Simulation summary

Crystal & Symmetry & Case & Method & Volume [Å³/atom] & measured \\
\hline
SrAg2Te2 & P-3m1 & - & r2SCAN meta-GGA & 29.5 & - \\
Pb$_{6}$Cd$_{4}$Se$_{4}$TeS$_{5}$ & Pm & -4.5% [100] uniaxial strain & SevenNet-0 (machine-learned potential) & 26.6 & - \\
Fe$_{2}$CoNi & P$\bar{6}$m2 & - & MACE-MPA-0 (machine-learned potential) & 11.6 & - \\
C4H12Si & Pnma & at 6 GPa & rVV10 & 6.9 & - \\
CrB-type VB & Cmcm & -4.5% uniaxial strain along [010] & DFT (PBEsol) & 8.6 & unstrained VB (Cmcm): volume = 9.43 Å³/atom (diffraction) \\
Pb$_{4}$Zn$_{2}$Se$_{5}$Te & P3m1 & - & PET-MAD-S 1.6 (machine-learned potential) & 33.5 & - \\
Ni$_{7}$Pd$_{2}$ & P$\bar{6}$2m & - & MACE-MPA-0 (machine-learned potential) & 12.1 & - \\
C$_{10}$H$_{5}$Cl$_{2}$NO$_{2}$ & P$\bar{1}$ & at 3 GPa & r2SCAN+D3(BJ) & 9.7 & C10H5Cl2NO2 (P-1) at ambient pressure: volume = 11.82 Å³/atom (173 K, diffraction) \\
InSnCu$_{2}$ & P$\bar{3}$m1 & P$\bar{3}$m1 ordered phase, 50% dissimilar pairs & r2SCAN meta-GGA & 18.5 & - \\
Ge5Te6 & R-3m & +1% biaxial strain in the (0001) plane & r2SCAN+rVV10 & 27.2 & - \\
MgAs$_{2}$ & Cmce & - & TM & 21.1 & - \\
BaHgAsF & P4/nmm & at 4.5 GPa & DFT (PBEsol) & 21.1 & - \\
IrPb$_{2}$ & Fm$\bar{3}$m & - & MACE-MPA-0 (machine-learned potential) & 25.1 & - \\
Ba3NiO4 & R-3c & -0.5% biaxial strain in the (0001) plane & DFT (PBEsol) & 17.7 & - \\
In2SnGeGa2Se6 & Amm2 & +0.75% biaxial strain in the (001) plane & CHGNet 0.3.0 (machine-learned potential) & 25.5 & - \\
Fe3CoPtNi & P4mm & - & DFT (PBEsol) & 11.9 & - \\
PtZr3S6Se2 & R-3m & +1.6% uniaxial strain along [0001] & GFN1-xTB (tight binding) & 22.8 & - \\
Hf$_{2}$OCl$_{5}$ & I4/mmm & ε$_{biax}$ = -1% in the (001) plane & DFT (PBEsol) & 26.4 & - \\
ordered ZnGa$_{0.5}$Al$_{0.5}$ & C2/m & - & r2SCAN meta-GGA & 15.5 & - \\
ReCo2Ge & Fm-3m & - & r2SCAN meta-GGA & 12.7 & - \\
ZrTi3Si3Ge & Pm & - & PET-OMat-S (machine-learned potential) & 16.0 & - \\
InGa4P3Sb2 & Imm2 & +0.8% uniaxial strain along [001] & r2SCAN meta-GGA & 24.6 & - \\
CrMn$_{3}$ & Pm$\bar{3}$m & - & HSE06 hybrid DFT & 10.5 & - \\
Cd2La3YO8 & Amm2 & - & r2SCAN meta-GGA & 15.6 & - \\